First-principles data

Compound & Space group & System & Functional & Remark & Result & experiment \\
\hline
Hf3SnO8 & Cmmm & - & r2SCAN & - & formation energy -3.28 eV per atom & - \\
α-Zr & P63/mmc & - & LDA & - & density of states within about 0.2 eV of the Fermi level 1.038 states/eV per atom; mean Fermi velocity 3.458 10⁵ m/s & - \\
Cd$_{3}$BN$_{3}$ & P4/mmm & +2% uniaxial strain parallel to [100] & SevenNet-l3i5 (machine-learned potential) & - & energy relative to the unstrained cell 1.865 meV/atom; uniaxial stress, positive in tension 2.135 GPa & - \\
Cu6Hg3As4S12 & R3 & +3% uniaxial strain along [0001], other dimensions held & PBE & - & theoretical band gap 0.31 eV & - \\
Ni$_{4}$Co$_{3}$Fe$_{3}$ & P4mm & +2% uniaxial strain parallel to [001] & PBE & - & lattice constant a 2.479 Å; lattice constant c 18.25 Å; density 8.574 g/cm³; mean distance to the nearest neighbour 2.477 Å; shortest distance from Fe to its first shell of neighbours 2.479 Å; longest distance from Fe to its first shell of neighbours 2.565 Å & - \\
γ-Y$_{2}$Si$_{2}$O$_{7}$ & - & - & PBEsol & - & density 4.073 g/cm³; mean distance to the nearest neighbour 1.746 Å; lattice constant a 4.710 Å; lattice constant b 10.81 Å; lattice constant c 5.569 Å; β of the conventional cell 95.99 ° & density 4.04 g/cm³ (γ, theoretical (X-ray) density) \\
bcc Tl & - & - & PBEsol & - & bulk modulus 37 GPa & Tl (P63/mmc): bulk modulus 36.6 GPa (piston-cylinder compression) \\
PTaF$_{8}$ & Cmmm & - & PBE & doubtful & mean electron effective mass 6.95 electron masses & - \\
CaSrSi & Pnma & under biaxial strain of -1% in the (001) plane & r2SCAN & - & longest distance from Sr to its first shell of neighbours 3.788 Å; strain normal to the (001) plane 0.771 % & - \\
MoNbN$_{2}$ & P$\bar{6}$m2 & under 2.5 GPa pressure & PBEsol & - & volume 10.1 Å³ per atom & - \\
rocksalt LaTe & Fm$\bar{3}$m & - & r2SCAN & - & bulk modulus 58 GPa & bulk modulus 60.6 GPa \\
Ba2BiTaO6 & R-3 & -1.5% biaxial strain in the (10-10) plane & CHGNet 0.3.0 (machine-learned potential) & - & volume 16.1 Å³ per atom & - \\
ZrSiO$_{4}$ & F$\bar{4}$3m & under 1.5 GPa pressure & PBEsol & - & lowest optical phonon at the zone centre (negative if imaginary) -50.83 cm⁻¹; mean electronic relative permittivity 2.314 & ZrSiO4 (phase not stated) at ambient pressure: electronic permittivity 3.8 (refractive index squared) \\
AlGa$_{3}$Zn$_{2}$O$_{8}$ & R$\bar{3}$m & under biaxial strain of +0.75% in the (0001) plane & PET-OMat-S+D3(BJ) (machine-learned potential) & - & volume 10.5 Å³ per atom & - \\
Al$_{3}$BAs$_{4}$ & P$\bar{4}$3m & - & PBE & doubtful & mean electronic relative permittivity 10.96 & - \\
alpha-GeS & - & - & rev-vdW-DF2 & - & volume 20.8 Å³ per atom & volume 20.54 Å³/atom (diffraction) \\
Si & Pm-3m & at 2.5 GPa & PBE & - & density of states within about 0.2 eV of the Fermi level 0.423 states/eV per atom; mean Fermi velocity 13.14 10⁵ m/s & - \\
NbTaLi$_{2}$O$_{6}$ & R3 & - & HSE06@PBE & - & theoretical band gap 6.06 eV & - \\
Ru$_{3}$Ag & Pm$\bar{3}$m & in the unit cell of Ru$_{3}$Rh & PBE+D3(BJ) & - & lowest optical phonon at the zone centre (negative if imaginary) 136.7 cm⁻¹ & - \\
Al$_{5}$AgS$_{8}$ & F$\bar{4}$3m & under 9 GPa pressure & HSE06 & - & theoretical smallest direct gap 2.581 eV & - \\
Ni$_{2}$SiO$_{4}$ & Fd$\bar{3}$m & FM ordering & HSE06 & - & largest spin moment on one atom 1.719 μB & Ni2SiO4 (Pnma): ordered moment 2.08 μB (for Ni, 2 K, neutron powder diffraction) \\
Ge$_{2}$Sc$_{2}$Te$_{5}$ & P$\bar{3}$m1 & - & GLLB-SC & - & mean electron effective mass 0.53 electron masses & - \\
AlInN$_{2}$ & I$\bar{4}$2d & - & HSE06@PBE & - & theoretical smallest direct gap 2.490 eV & Al0.5In0.5N (alloy, wurtzite, P63mc): optical gap 2.56 eV (film, sputtered on sapphire, degenerate n-type 10^20-10^21 cm-3, Burstein-Moss shifted) \\
Fe$_{2}$PI & R$\bar{3}$m & - & PBE & - & density of states within about 0.2 eV of the Fermi level 1.477 states/eV per atom; mean Fermi velocity 1.275 10⁵ m/s; largest spin moment on one atom 2.053 μB & - \\
In$_{2}$NiCo & P4/mmm & under biaxial strain of +2% in the (100) plane & PBE & - & net magnetic moment 0.12 μB per atom & - \\
FeCo$_{3}$ & P$\bar{3}$m1 & - & PET-OMat-S (machine-learned potential) & - & formation energy 0.04 eV per atom & - \\
rocksalt LiF & - & under 2.5 GPa pressure & r2SCAN & - & lattice constant a 3.942 Å; density 2.813 g/cm³; mean distance to the nearest neighbour 1.971 Å; shortest distance from F to its first shell of neighbours 1.971 Å; longest distance from F to its first shell of neighbours 1.971 Å; change in volume -2.775 % & LiF (Fm-3m) at ambient pressure: a = 4.02 Å; LiF (NaCl type, Fm-3m) at ambient pressure: density 2.64 g/cm³ \\
Bi3Se4 & - & sheet & LDA & - & density of states within about 0.2 eV of the Fermi level 0.320 states/eV per atom & - \\
Ni$_{2}$IrRuSi$_{8}$ & P4/mmm & - & r2SCAN & doubtful: it includes the strain energy of another functional's geometry & formation energy -0.40 eV per atom & - \\
Fe$_{2}$Cu$_{2}$PAs & P4mm & - & PET-OMat-S (machine-learned potential) & - & elastic constant C11 117.2 GPa; elastic constant C12 130.5 GPa; elastic constant C13 87.98 GPa; elastic constant C33 217.0 GPa; elastic constant C44 37.17 GPa & - \\
InAu$_{2}$ & P6$_{3}$/mmc & - & PBE & - & volume 19.7 Å³ per atom & - \\
FeBiSc$_{2}$O$_{6}$ & Cm & (001) biaxial strain, ε$_{∥}$ = +2%, ε$_{⊥}$ = 0 & PBEsol & - & net magnetic moment 0.50 μB per atom & - \\